Calculated properties

We ran r2SCAN+U+rVV10 on Ag2Cl8CuRb3 (C2/m) and found that its theoretical band gap is 0.62 eV. When Y3CoAlS7 (P63) is calculated with r2SCAN shifted to the HSE06 gap, the theoretical absorption onset relative to the band gap is 0.09 eV, the direct absorption onset at α = 10 μm⁻¹ is 2.83 eV, the absorption coefficient at 589 nm from direct transitions is 0.00 per μm and the maximum theoretical PV efficiency for a 0.5-micrometer-thick absorber (direct absorption only) is 9.1 %. When amorphous Bi36Si26Te38 oxide is calculated with DFT (r2SCAN) (remark: a learned potential made the glass), the total dielectric constant (electronic + ionic) is 18.092. When the 193Ir Mössbauer spectrum of Y2Ir (Pnma) is calculated with DFT (r2SCAN), the iridium quadrupole splitting Δ is 1.41 mm/s, the zz component of the Ir electric-field-gradient tensor in its principal axis system is 9.14 ×10²¹ V/m² and the asymmetry parameter of the electric field gradient at Ir is 0.14. We ran DFT (r2SCAN) on BIN2Sr2 (P21/m) (at a temperature of 600 K) and found that its 90% quantile of the κL-weighted phonon frequency distribution for a 100 nm grain size is 135 1/cm. When KPbMoF6 (P-31c) is calculated with r2SCAN with spin–orbit coupling, the Mo orbital magnetic moment (spin quantization axis along c) is -0.083 μB and the orbital magnetic moment of molybdenum with spins along [1 −1 0] is -0.073 μB. When Se8Tl3UY3 (R-3m) is calculated with r2SCAN+rVV10, the average atomic basin volume of thallium from Bader analysis is 31.6 Å³, the average atomic basin volume of yttrium from Bader analysis is 15.3 Å³, the average atomic basin volume of uranium from Bader analysis is 20.7 Å³ and the average atomic basin volume of selenium from Bader analysis is 35.8 Å³. We ran r2SCAN with spin–orbit coupling on Co8MnY3 (R3m) and found that its Mn orbital magnetic moment (spin quantization axis along c) is 0.014 μB and its Mn orbital moment for magnetization along the a axis is 0.012 μB. We ran hybrid DFT (HSE06) on a native Al interstitial in chalcopyrite In0.5Al0.5As and found that its double donor level (2+/1+) above Ev is 0.93 eV, its double donor level (2+/1+) below Ec is 0.71 eV and its donor level (1+/0) below Ec is 0.10 eV. We ran r2SCAN+U shifted to the HSE06 gap on NaO5V2 (Pmmn) and found that its refractive index at a wavelength of 589 nm is 1.50. We ran HSE06 with spin–orbit coupling on an InAlAs (In fraction 0.0625)/InAlP (In fraction 0.5) heterostructure on GaAs(110) and found that its Ec(second layer) - Ec(first layer) is 0.057 eV. We ran DFT (r2SCAN) on the 193Ir Mössbauer parameters of Ir2La8Pt3 (C2/m) and found that its iridium quadrupole splitting Δ is 0.90 mm/s, its zz component of the Ir electric-field-gradient tensor in its principal axis system is 5.13 ×10²¹ V/m² and its asymmetry parameter of the electric field gradient at Ir is 0.95. When Co2Ga3Sc2 (C2/m) is calculated with r2SCAN with spin–orbit coupling, the magneto-crystalline anisotropy energy density K_MCA is 0.010 MJ/m³ and the magnetocrystalline anisotropy energy is 0.0034 meV per magnetic atom. When vanadium(IV) telluride (VTe2) (P63/mmc) is calculated with r2SCAN+rVV10, the plasma energy is 2.29 eV, the Fermi-surface rms average of vF is 3.43 ×10⁵ m/s, the bulk resistivity × electron mean free path is 38.8 ×10⁻¹⁶ Ω m², the minimum plasma frequency is 1.68 eV, the maximum plasma energy ħω_p is 2.54 eV and the product of bulk resistivity and mean free path (ρ0λ) along the optimal axis is 30.4 ×10⁻¹⁶ Ω m². When Co4Ge2Sn4Y (I-42m) is calculated with DFT (r2SCAN), the spin-wave stiffness coefficient is 289 meV Å² and the exchange stiffness constant is 0.85 pJ/m. We ran DFT (r2SCAN) on CoRh5Ta6 (Immm) and found that its magnetic Curie temperature is 117 K, its T_MFA is 173 K, its Curie-Weiss temperature θCW is 173 K and its bandwidth of the spin-wave dispersion is 132 meV. When an Ag-on-Sb antisite in AgGeO5Sb (C2/c) is calculated with hybrid DFT (HSE06) (remark: further charges may be stable), the acceptor level (0/1-) above Ev is 1.03 eV and the acceptor level (0/1-) below Ec is 1.08 eV. When Pd3PtIn (P-1) is calculated with DFT (r2SCAN), the zz component of the Pt electric-field-gradient tensor in its principal axis system is -4.02 ×10²¹ V/m² and the asymmetry parameter of the electric field gradient at Pt is 0.82. We ran r2SCAN+rVV10 on Ba4Se3 (R-3m) and found that its magnetization M is 0.00 μB per atom. When Co2Ti3 (P4/mmm) is calculated with DFT (r2SCAN), the number of interstitial electrons per formula unit is 0.10. When body-centered cubic metallic lithium is calculated with r2SCAN+D4, the longitudinal sound velocity is 5.90 km/s, the transverse sound velocity is 2.87 km/s and the θ_Debye is 312 K. In experiments on Li (Im-3m), the longitudinal speed of sound is 5.48 km/s (polycrystal, 295 K, ultrasonic pulse-echo), the transverse speed of sound is 2.3 km/s (polycrystal, 295 K, ultrasonic pulse-echo) and the Debye temperature is 344 K (low-temperature value). When IrPt3Sc2Si4 (P-4m2) is calculated with DFT (r2SCAN), the unsigned quadrupole coupling constant (QCC) of Ir is 169 MHz and the highest ν_NQR(Ir) is 84.6 MHz. We ran r2SCAN+rVV10 on I12La6NaOs (R-3) and found that its unsigned quadrupole coupling constant (QCC) of La is 8.39 MHz, its highest ν_NQR(La) is 1.75 MHz, its zz component of the Os electric-field-gradient tensor in its principal axis system is -0.37 ×10²¹ V/m², its asymmetry parameter of the electric field gradient at Os is 0.00, its unsigned quadrupole coupling constant (QCC) of Os is 7.76 MHz and its highest ν_NQR(Os) is 3.88 MHz. When CrN8Na4Np3 (C2/m) is calculated with DFT (r2SCAN), the energy above hull (E_hull) is 63 meV per atom. When Fe on the Ti site in alpha-titanium nitride bromide (Pmmn) (atomic chemical potentials pinned by the products of host decomposition) is calculated with r2SCAN+rVV10 with HSE06 band edges (remark: further charges may be stable), the charge-state +3 formation energy (EF at the VB maximum) is 1.30 eV. We ran DFT (r2SCAN) on MnS5Sr2Zr (Cmc21) and found that its √⟨u²⟩ per Cartesian component for Sr at 298 K is 0.113 angstrom, its √⟨u²⟩ per Cartesian component for Mn at 298 K is 0.116 angstrom, its √⟨u²⟩ per Cartesian component for Zr at 298 K is 0.097 angstrom and its √⟨u²⟩ per Cartesian component for S at 298 K is 0.098 angstrom. When InNOZn (Pmc21) is calculated with DFT (r2SCAN), the √⟨u²⟩ per Cartesian component for Zn at 298 K is 0.087 angstrom, the √⟨u²⟩ per Cartesian component for In at 298 K is 0.079 angstrom, the √⟨u²⟩ per Cartesian component for O at 298 K is 0.085 angstrom and the √⟨u²⟩ per Cartesian component for N at 298 K is 0.082 angstrom. When I4/mmm NbPd3(001) on I41md NbAs(001) is calculated with r2SCAN+rVV10 (remark: the work of separation and contact potential missed their lab checks), the work of separation is 2.86 J m-2 and the work function difference (film minus the substrate) is 0.38 eV. We ran r2SCAN+rVV10 with HSE06 band edges on a native Te interstitial in S2Sr3Te (Immm) and found that its number of unpaired spins in charge state -2 is 0.00. We ran r2SCAN with spin–orbit coupling on Mn3FeCo4 (P4/mmm) and found that its Fe orbital magnetic moment (spin quantization axis along c) is 0.048 μB and its Fe orbital moment for magnetization along the a axis is 0.047 μB. We ran r2SCAN with spin–orbit coupling on TiFeAl2 (P4/mmm) and found that its Fe orbital magnetic moment (spin quantization axis along c) is 0.063 μB, its Al orbital magnetic moment (spin quantization axis along c) is -0.001 μB, its Fe orbital moment for magnetization along the a axis is 0.066 μB and its Al orbital moment for magnetization along the a axis is -0.002 μB. We ran HSE06 with spin–orbit coupling on electrons in the conduction band of O4Pd3Sr (Pm-3n) and found that its Seebeck coefficient α for a doping density of 1e+18/cm³ at 300 K is -380 μV K⁻¹, its Seebeck coefficient α for a doping density of 1e+19/cm³ at 300 K is -206 μV K⁻¹ and its Seebeck coefficient α for a doping density of 1e+20/cm³ at 300 K is -66 μV K⁻¹.